{"compound": "Au1 Y4 Zn1", "space_group": "P4/mmm", "method": "GGA-PBEsol", "cell volume per atom [Å3/atom]": 25}
{"compound": "ZrMoW", "space_group": "Imma", "method": "PET-OMAD-S (machine-learned potential)", "cell volume per atom [Å3/atom]": 18}
{"compound": "Sr3TiSiO7", "space_group": "I4mm", "method": "MACE-MPA-0+D3(BJ) (machine-learned potential)", "cell volume per atom [Å3/atom]": 12}
{"compound": "Ba1 O3 Sb1", "space_group": "C2/m", "method": "DFT-LDA", "cell volume per atom [Å3/atom]": 15}
{"compound": "As4 Te3", "space_group": "R-3m", "method": "DFT-LDA", "cell volume per atom [Å3/atom]": 25}
{"compound": "cubic double perovskite Ba2LuBiO6", "method": "BEEF-vdW", "cell volume per atom [Å3/atom]": 16}
{"compound": "Co2 Ta1 Ti1", "space_group": "Pmmm", "system": "ordered, space group P4/mmm", "method": "EAM (force field)", "cell volume per atom [Å3/atom]": 14}
{"compound": "HfMo6P4", "space_group": "P-6m2", "system": "at 6 GPa", "method": "HSE", "cell volume per atom [Å3/atom]": 14}
{"compound": "hexagonal zinc(II) sulfide", "system": "-3% biaxial strain parallel to (11-20)", "method": "CHGNet 0.3.0 (machine-learned potential)", "cell volume per atom [Å3/atom]": 20, "observed": "unstrained ZnS (P63mc): volume = 19.81 Å³/atom (diffraction)"}
{"compound": "ordered MgSi0.5Ge0.5O3", "space_group": "P1", "system": "ε_[001] = +1.5%, uniaxial", "method": "GGA-PBEsol", "remark": "doubtful: it relaxed to a cell whose proportions differ from the given one's by over 8%", "cell volume per atom [Å3/atom]": 11}
{"compound": "Lu1 O6 Sc3", "space_group": "R-3", "method": "GGA-PBEsol", "cell volume per atom [Å3/atom]": 13}
{"compound": "WSe2", "space_group": "P-6m2", "system": "at 8 GPa", "method": "DFT-LDA", "cell volume per atom [Å3/atom]": 19, "observed": "WSe2 (P63/mmc) at ambient pressure: volume = 20.26 Å³/atom (diffraction)"}